First-principles data

crystal & symmetry & theory & average volume per atom [Å3/atom] & experiment \\
\hline
AgLiF2 & Pmn2_1, no. 31 & DFT (PBEsol) & 12.6 & - \\
Yb & P6_3/mmc, no. 194 & PET-OMat-S (machine-learned potential) & 29.9 & Yb (Fm-3m): volume 41.28 Å³/atom (diffraction) \\